We ran GFN1-xTB (tight binding) on Cu6Si (R-3m) and found that its volume is 14 Å³ per atom.
In experiments on MgTe (P63mc), the volume is 33.00 Å³/atom (diffraction). When wurtzite MgTe is calculated with r2SCAN, the volume is 34 Å³ per atom.